Simulation summary

Within MACE-MPA-0 (machine-learned potential), Sr8Pt2PdAu (space group P-1) is found to have a formation energy from the elements of -0.6 eV atom⁻¹.
Within GGA-PBEsol, cristobalite-type boron arsenate (+2.4% isotropic strain within the (110) plane) is found to have a volume per atom of 12 Å3/atom. In experiments on unstrained BAsO4 (I-4), the volume is 11.26 Å³/atom (diffraction).
Within r2SCAN+D3(BJ)-ATM, Mg4ZnHgO6 (space group C2/m) (remark: doubtful) is found to have a direction-averaged hole mass mh (harmonic mean) of 1.327 m0.
Within PET-MAD-S 1.6 (machine-learned potential), RaSnF6 (space group R-3) (remark: without LO-TO splitting) is found to have a highest phonon wavenumber at q = 0 (without LO–TO splitting) of 506 cm^-1.